K3BeZr6Cl15 (C2/c): theory against experiment

Volume
- calculated, r²SCAN+rVV10: 25.77 Å³/atom
- measured: 26.22 Å³/atom (diffraction)